First-principles data

the monoclinic Fe-Ni compound Fe3Ni2 (1 0 0) surface (space group #12) (11.3 Å thick film) was studied in DFT-PBEsol (remark: doubtful: the cells may differ in a second way, such as a distortion that only some of them made, so their differences needn't come from the stated change), where its E_vac − EF equals 4.80 eV.
Within RPBE, the (11-20) surface of wurtzite GaAs (space group P63mc) (10.2 Å film) (remark: doubtful: it includes the strain energy of another functional's geometry) is found to have a surface energy σ of 0.40 J m-2. Measurements on GaAs (F-43m) find a surface energy of 0.73 J/m² (single crystal, (110) face, indentation bend fracture).
the fcc Pb (0 0 1) surface (9.8 Å thick film) was studied in DFT-PBEsol, where its E_vac − EF equals 4.11 eV. Experimentally, Pb (Fm-3m) has a work function of 4.25 eV.
Within DFT-PBEsol, Si-site Bi (site 2 of 2) in tetragonal HfSnSi2O8 (space group #119) (substitution level 1/6) is found to have a total magnetic moment per cell of 0.999 μB and a highest spin magnetic moment among all atomic sites of 0.253 μB.
Within DFT (LDA), monoclinic Al2GaB3P6 (space group #8) (remark: doubtful: it includes the strain energy of another functional's geometry) is found to have an energy relative to the composition-weighted average of GaBP2 and AlBP2 in their R3m forms of 0.904 meV per atom.
Within PBE+D3(BJ), the (0 0 1) surface plane of cubic magnesium oxide (MgO) (space group #225) (6.3 Å thick film) is found to have a conduction band minimum below the vacuum level of 1.71 eV. In experiments on MgO (Fm-3m), the electron affinity is 0.85 eV.
Within DFT-r2SCAN, a neutral W vacancy in rhombohedral titanium tungsten boride (TiW2B6) (space group #166) (36-site supercell) is found to have an average outward displacement of the defect's nearest neighbors of -0.057 angstrom and a largest displacement magnitude among host-lattice atoms of 0.133 angstrom.
the hexagonal InGaO3 (10-10) surface (8.6 Å thick film) was studied in HSE06@PBE, where its conduction band minimum below the vacuum level equals 4.69 eV.
the alpha-W (1 1 1) surface (4.6 Å thick film) was studied in DFT-PBE, where its E_vac − EF equals 3.97 eV. Experiment gives it a work function of 4.39 eV (single crystal, (111) face, Nichols data set).
Within DFT-PBEsol, C substituting for N in TaNbN (space group P3m1) (1 in 9) is found to have a length of lattice vector a of 3.098 angstrom, a unit cell dimension c of 4.822 angstrom, a ⟨d⟩ from the doped site to its 6 NNs of 2.164 angstrom and a relative variation of the volume per atom of 0.263 %.
A neutral Te vacancy (site 2 of 3) in monoclinic NbTe2 (space group #12) (27-site supercell) was studied in DFT-PBEsol, where its density of states within about 0.4 eV of the Fermi energy equals 0.471 states/eV per atom.
A 2D sheet of trigonal MoSTe (space group #164) (2-layer) was studied in DFT (LDA), where its conduction band minimum below the vacuum level equals 5.25 eV.
the tetragonal Fe-Co-Al compound Fe2CoAl (1 1 0) surface (space group #123) (3.9 Å thick film) was studied in DFT-PBEsol, where its mean nearest-neighbour (NN) spacing equals 2.358 angstrom, its z_max − z_min of the slab's atomic positions equals 2.390 angstrom and its smallest interatomic separation equals 2.298 angstrom.
The (110) surface of RuIr (space group P4/mmm) (5.7 Å film) was studied in DFT (LDA) (remark: doubtful: it includes the strain energy of another functional's geometry), where its surface energy σ equals 3.68 J m-2.
the monoclinic InSc2BN4 (0 1 0) surface (space group #8) (5.2 Å thick film) was studied in DFT-r2SCAN (remark: doubtful: the cells may differ in a second way, such as a distortion that only some of them made, so their differences needn't come from the stated change), where its VBM depth below vacuum equals 4.02 eV.
Within DFT-PBEsol, the rhombohedral Ga5PAs4 (11-20) surface (space group #160) (4.0 Å thick film) is found to have a surface energy σ of 0.58 J m-2.
The (1 0 0) surface plane of tetragonal tin oxide (SnO2) (space group #82) (10.0 Å thick film) was studied in DFT-PBE, where its conduction band minimum below the vacuum level equals 6.08 eV. When SnO2 (P42/mnm) is measured, the electron affinity is 4.8 eV.
A neutral Al-on-Ni antisite defect in cubic Ru-Co-Ni-Al compound RuCoNiAl (space group #216) (32-atom supercell, elemental reference states) was studied in MS2 (remark: doubtful: it includes the strain energy of another functional's geometry), where its defect formation enthalpy ΔHf equals -1.68 eV.
the tetragonal Mg2SnSiN4 (1 0 0) surface (space group #82) (9.4 Å thick film) was studied in DFT-PBEsol, where its surface energy σ equals 2.90 J m-2.
the bcc Fe (1 1 1) surface (space group #229) (6.5 Å thick film) was studied in DFT-PBEsol, where its density of states within about 0.2 eV of the Fermi energy equals 1.109 states/eV per atom, its spin polarisation of the electronic states near the Fermi level equals -29.63 % and its highest spin magnetic moment among all atomic sites equals 2.900 μB.
Within GLLB-SC, HfSSe (space group P-3m1) is found to have a calculated band-gap energy of 1.32 eV.
Within DFT-PBE, cubic In4AsP3 (space group #215) is found to have a length of lattice vector a of 6.013 angstrom.
the monoclinic Ge2BiSbTe5 (0 1 0) surface (space group #8) (9.1 Å thick film) was studied in DFT-HSE06 (remark: doubtful), where its VBM depth below vacuum equals 4.97 eV.
Within PET-OMat-S (machine-learned potential), triclinic Hf2ZrSi3N8 (space group #1) is found to have a vt (polycrystal) of 3.442 km/s and a Debye temperature from elastic constants of 500.7 K.